* monoclinic SnSSe [Pm, monoclinic]: rev-vdW-DF2 volume per atom 24.9 Å3/atom
* ErPdAs [F-43m], on the lattice of ErPdSb: MS-B86bl magnetization M 0.96 μ_B/atom
* trigonal Mo4Al2CN [P-31m, trigonal]: PET-OMat-S (machine-learned potential) (remark: without LO-TO splitting) highest Γ-point phonon frequency 639 1/cm
* cubic intermetallic Y3Tl [Pm-3m, cubic]: r2SCAN meta-GGA density of states N(E) averaged over approximately E_F ± 0.2 eV 1.499 states/eV per atom, avg. Fermi velocity v_F 2.319 10⁵ m/s, Hill-averaged shear modulus G_H 23.47 GPa, VRH Young's modulus 60.74 GPa, C11 74.95 GPa, C12 36.15 GPa
* petzite (Ag3AuTe2): HSE06 hybrid DFT computed energy gap 0.63 eV; vs expt.: band gap = 0.58 eV (cubic petzite, powder, 300 K, UV-Vis-NIR diffuse reflectance)
* cubic intermetallic MnAu2Sn [Fm-3m, cubic]: DFT-LDA density of states N(E) averaged over approximately E_F ± 0.2 eV 0.349 states/eV per atom, avg. Fermi velocity v_F 6.974 10⁵ m/s, spin polarisation of the electronic states near the Fermi level -30.66 %, largest atomic spin magnetic moment 3.667 Bohr magnetons
* trigonal PS2 [P-3m1, trigonal]: LDA (VWN) computed energy gap 0.00 eV
* Sn2SeTe [P4/mmm]: DFT (PBEsol) (remark: without LO-TO splitting) highest Γ-point phonon frequency 92 1/cm
* tetragonal Sc3Ga2N5 (scandium gallium nitride) [I-4m2, tetragonal]: SevenNet-l3i5 (machine-learned potential) volume per atom 13.5 Å3/atom
* orthorhombic TiVCr2N4 (titanium vanadium chromium nitride) [Pmmm, orthorhombic]: OFR2 (remark: doubtful) density of states N(E) averaged over approximately E_F ± 0.4 eV 0.415 states/eV per atom, spin polarisation of the electronic states near the Fermi level -35.35 %, largest atomic spin magnetic moment 2.520 Bohr magnetons
* monoclinic Sn2MnSe3S3 [Cm, monoclinic]: rVV10 magnetization M 0.32 μ_B/atom
* TaW7 [P4/mmm]: PET-MAD-S 1.6 (machine-learned potential) volume per atom 16.2 Å3/atom